At the DD-r²SCANH with spin-orbit coupling level, chalcopyrite copper aluminum ditelluride shows a theoretical band gap of 2.17 eV. Experimentally, it has a band gap of 2.06 eV (chalcopyrite, 300 K).
At the DD-RSH-CAM with spin-orbit coupling level, rhombohedral yttrium indium oxide (YInO3) (#148) shows a theoretical band gap of 5.80 eV. When YInO3 (P63cm) is measured, the band gap is 3.8 eV (powder, diffuse reflectance edge).
According to HSE, InAlO3 (Pnma) has a theoretical band gap of 4.13 eV.
According to revTPSS, AlB2-type TaB2 (P6/mmm) has a theoretical band gap of 0.00 eV. Experiment gives it a band gap of 0 eV (metallic, no gap).
At the r²SCAN level, cubic SnGe (#216) shows a theoretical band gap of 0.00 eV.
At the r²SCAN+rVV10 level, tetragonal AgCu2SbS4 (#82) shows a theoretical band gap of 0.00 eV.
According to HSE, cubic Na3TeF (#221) has a theoretical band gap of 3.14 eV.
According to HSEsol, tetragonal K2HgSnSe4 (#121) has a theoretical band gap of 2.43 eV. Measurements on K2HgSnSe4 (tetragonal) find a band gap of 2.01 eV.
At the r²SCAN+rVV10 level, Bi3NbO8 (Pc) shows a theoretical band gap of 1.56 eV.
According to HSE, rhombohedral AgSeCN (#160) has a theoretical band gap of 2.93 eV.
According to r²SCAN+rVV10, rhombohedral LiZrS2 (#166) has a theoretical band gap of 0.00 eV.
At the HSE level, hexagonal SrTa4O11 (#182) shows a theoretical band gap of 5.13 eV.